Computed values

PET-OMat-S+D3(BJ) (machine-learned potential) predicts that P1 Se1 [P3̄m1, #164] has an E_form of 0.06 eV atom⁻¹.
In experiments on unstrained SnS (orthorhombic, Pnma), the band gap is 1.1 eV (approximate). DFT-LDA gives α-SnS [Pnma] (+2.4% biaxial strain in the (100) plane) a computed band gap E_g of 0.74 eV.
PET-OMAD-S (machine-learned potential) gives Ga6 P1 Sb5 [Cm, #8] a lowest q = 0 optical phonon frequency ν_opt (minus sign if imaginary) of 38.89 cm^-1.
DFT (PBEsol) gives Mn1 Te1 [P6₃/mmc, #194] ([112̄0] axis strained by +2%, remaining dimensions unchanged) (remark: not the ground state; doubtful) a ⟨d_NN⟩ of 2.777 Å, a shortest Te–X distance (X in the first shell) of 2.777 Å and a maximum first-shell Te–neighbour separation r_max of 2.796 Å.
PET-OMAD-S (machine-learned potential) gives Mg1 Sb2 Si1 [R3m, #160] an atomic volume of 30.2 A^3/atom.
rev-vdW-DF2 predicts that PbSi3C3Sn [P3m1] (+3% uniaxial strain along [11-20]) (remark: doubtful: the cells may differ in a second way, such as a distortion that only some of them made, so their differences needn't come from the stated change) has an atomic volume of 15.8 A^3/atom.
r2SCAN meta-GGA predicts that Co1 Ni1 Pt2 [Pmmm, #47] has a density of states N(E) averaged over approximately E_F ± 0.2 eV of 0.942 states/eV per atom, a mean magnitude of the group velocity on the Fermi surface of 3.591 10⁵ m/s, a spin polarisation near the Fermi level of -63.89 % and a highest spin magnetic moment among all atomic sites of 2.160 μ_B.
DFT (PBE) gives EuZnAlP2 [P21/m] (+2.25% uniaxial strain along [010]) a net spin moment of 1.40 μ_B/atom.
DFT (PBEsol) predicts that La1 Nb1 O4 [P2/c, #13] has an E_form of -3.26 eV atom⁻¹.
SevenNet-0 (machine-learned potential) gives Au1 Cu4 Ga4 Ni1 [P4mm, #99] (remark: without LO-TO splitting) a highest-frequency Γ mode without LO–TO splitting of 231 cm^-1.
In the lab, PrP (Fm-3m) shows a volume of 25.78 Å³/atom (diffraction). LAK gives rocksalt PrP an atomic volume of 27.0 A^3/atom.
rev-vdW-DF2 gives As2 Cl2 Mn1 Mo1 [Cm, #8] ((001) biaxial strain, ε = +0.8%) a lattice constant a of 11.74 Å, a b-axis lattice constant of 3.321 Å, a lattice parameter c of 5.957 Å, a ρ of 5.312 g/cm3, a ⟨d_NN⟩ of 2.449 Å and a shortest As–X distance (X in the first shell) of 2.389 Å.
PW91 predicts that B2 Ba1 O6 Zr1 [R3̄, #148] ((0001) biaxial strain, ε = -1%) has a computed min. direct gap of 4.483 eV.
Experimentally, unstrained AlP (cubic, F-43m) has a density of 2.4 g/cm³ (300 K). DFT (PBEsol) predicts that zincblende AlP [F4̄3m, #216] (ε_[110] = -0.8%, uniaxial) has a ρ of 2.364 g/cm3, a ⟨d_NN⟩ of 2.362 Å, a shortest Al–X distance (X in the first shell) of 2.362 Å, a maximum first-shell Al–neighbour separation r_max of 2.367 Å and a mean ε_trans of 0.210 %.
rev-vdW-DF2 gives Br2 O2 W1 [Pmma, #51] a computed band gap E_g of 0.61 eV.
Experiment gives Ga1 N1 (P63mc) a shear modulus of 121 GPa (wurtzite, single crystal, indentation), a Young's modulus of 294 GPa, a C11 of 390 GPa (298 K), a C12 of 145 GPa (wurtzite), a C13 of 106 GPa (wurtzite, single crystal, bulk) and a C33 of 398 GPa (single crystal, 300 K). MACE-MPA-0 (machine-learned potential) gives Ga1 N1 a polycrystalline shear modulus in the Voigt-Reuss-Hill approximation of 102.0 GPa, an E_VRH of 251.1 GPa, an elastic constant C11 of 309.8 GPa, an elastic constant C12 of 102.9 GPa, an elastic constant C13 of 56.24 GPa and an elastic constant C33 of 346.5 GPa.
In experiments on ZrSe2 (P-3m1), the band gap is 1.12 eV (single crystal, optical absorption). HSEsol gives CdI2-type ZrSe₂ a computed band gap E_g of 0.91 eV.
HSE06@PBE gives an atomically thin sheet of Cl2 Pb1 (at the lattice parameters of PbBr₂) a conduction band minimum below the vacuum level of 4.08 eV.
PW91 gives a sheet of MoSSe (remark: doubtful) a work function of 4.46 eV.
vdW-DF-cx gives B2 LuAu a density of states N(E) averaged over approximately E_F ± 0.2 eV of 0.475 states/eV per atom, a mean magnitude of the group velocity on the Fermi surface of 7.197 10⁵ m/s, a polycrystalline shear modulus in the Voigt-Reuss-Hill approximation of 46.92 GPa, an E_VRH of 124.8 GPa, an elastic constant C11 of 168.5 GPa and an elastic constant C12 of 100.0 GPa.
In the lab, HgS (F-43m) shows a C11 of 81.3 GPa (cubic) and a C44 of 26.4 GPa (β, 300 K). In the lab, HgS (cinnabar, P3121) shows a transverse speed of sound of 1.27 km/s. In the lab, HgS (phase not stated) shows a Debye temperature of 152 K (calorimetric, extrapolated to 0 K). DFT-LDA gives beta-HgS a polycrystalline shear modulus in the Voigt-Reuss-Hill approximation of 13.22 GPa, an E_VRH of 37.42 GPa, an elastic constant C11 of 82.63 GPa, an elastic constant C44 of 20.94 GPa, a S-wave velocity of the polycrystalline material of 1.301 km/s and a Θ_D (elastic) of 150.8 K.
Experiment gives unstrained Li2CO3 (monoclinic, C2/c) a refractive index of 1.43 (at 589 nm, lower of two listed values). DFT (PBE) predicts that monoclinic Li₂CO₃ ((100) biaxial strain, ε = -0.75%) has a lowest q = 0 optical phonon frequency ν_opt (minus sign if imaginary) of 94.78 cm^-1, an average high-frequency dielectric constant of 2.398 and an isotropically averaged refractive index n(λ → ∞) of 1.548.
DFT (PBEsol) predicts that O6 Pb2 Ti1 Zr1 [I4mm, #107] (ε_[001] = +0.8%, uniaxial) has a lattice constant a of 5.658 Å, a lattice parameter c of 8.362 Å, a ρ of 8.059 g/cm3, a ⟨d_NN⟩ of 2.048 Å, a shortest Pb–X distance (X in the first shell) of 2.540 Å and a maximum first-shell Pb–neighbour separation r_max of 2.872 Å.
DFT (PBEsol) gives Co1 Rh1 [P6̄m2, #187] a net spin moment of 1.18 μ_B/atom.
PBE+U predicts that Cs2 F9 Ni2 Rb1 [P6₃/mmc, #194] has an E_form of -2.48 eV atom⁻¹.
DFT (PBE) predicts that Al2 Ga1 In1 O6 [R3, #146] ((101̄0) biaxial strain, ε = -2%) has an effective mass of electrons of 0.29 m_e.
DFT (PBEsol) predicts that SnSi3C4 [P-43m] (+0.5% biaxial strain in the (111) plane) has a computed band gap E_g of 1.66 eV.
DFT (PBEsol) gives an atomically thin sheet of ordered W₀.₅Mo₀.₅S₂ an effective mass of electrons of 0.42 m_e.
DFT (PBEsol) predicts that Al1 Ga2 Lu1 O6 [R3, #146] has an E_form of -2.57 eV atom⁻¹.
DFT (PBEsol) gives tetragonal SrZrO3 [I4/mcm] a computed min. direct gap of 3.686 eV.
DFT-LDA gives an atomically thin sheet of S1 Se1 Zr1 a ⟨d_NN⟩ of 2.562 Å, a vertical height h between the lowest and highest atoms of 3.183 Å, a lattice constant a of 3.650 Å, a b-axis lattice constant of 18.95 Å and a mean distance d_avg of the 6 nearest atoms from the Zr site of 2.589 Å.
PET-OMat-S (machine-learned potential) predicts that CdZn2S3 [P3m1] (-3.6% uniaxial strain along [1-100]) has an atomic volume of 21.8 A^3/atom.